First-principles data

In4Te3 (Pnnm, No. 58) by r2SCANh -> formation energy -0.43 eV/atom; vs observed: formation enthalpy -235.5 kJ/mol (powder, 298.15 K, bomb calorimetry of the reaction with Te to InTe)
cubic Laves phase HoRh2 by r2SCAN+rVV10 -> volume 17.1 Å³/atom; vs observed: volume 17.06 Å³/atom (diffraction)
C (Fd-3m) by rVV10 (remark: without LO-TO splitting) -> highest zone-center phonon frequency 1283 cm-1; vs observed: highest zone-centre phonon 1332 cm⁻¹ (diamond, single crystal, T2g, Raman)
GdRh2Si2 (I4/mmm) by vdW-DF2 -> lattice constant a 4.186 Å, lattice constant c 10.199 Å; vs observed: a = 4.042, c = 9.986 Å (ThCr2Si2-type tetragonal, powder X-ray diffraction)
SrHI3O9 (P21/c) by DFT-LDA -> formation energy -1.17 eV/atom
Pb2O3 (P21/c, No. 14) by r2SCAN meta-GGA -> formation energy -1.10 eV/atom; vs observed: formation enthalpy -491.7 kJ/mol (298 K)
scheelite-type BaMoO4 (I41/a) by PET-MAD (a learned potential that was trained on r2SCAN), at its own relaxed structure and not DFT's -> volume 16.8 Å³/atom; vs observed: volume 16.67 Å³/atom (298 K, diffraction)
Ag2WO4 (Pnn2) by DFT-LDA -> volume 12.5 Å³/atom
BaLa2ZnO5 (I4/mcm, No. 140) by PBE+D3 -> electronic permittivity 4.83
rock-salt KCl (Fm-3m) by revTPSS -> volume 32.2 Å³/atom; vs observed: volume 30.94 Å³/atom (diffraction)
cubic EuTiO3 by B3LYP -> theoretical band gap 0.83 eV
Tl3PS4 (Pnma, No. 62) by revPBE (remark: it relaxed far from the starting structure) -> theoretical band gap 2.50 eV; vs observed: band gap 2.0 eV (from S K emission and absorption edges, error 0.2 eV, X-ray emission and absorption)
NiB (Cmcm, No. 63) by rVV10 -> volume 8.2 Å³/atom; vs observed: volume 8.02 Å³/atom (diffraction)
NiSO4 (Cmcm) by optB86b-vdW -> theoretical least direct gap 1.21 eV
rock-salt PbTe by rev-vdW-DF2 -> formation energy -0.39 eV/atom; vs observed: formation enthalpy -70.6 kJ/mol, or -0.366 eV per atom (at 298 K)
hexagonal CrH (P63/mmc, No. 194) by DFT (PBE) -> formation energy -0.01 eV/atom; vs observed: formation enthalpy -6 kJ/mol (298 to 423 K)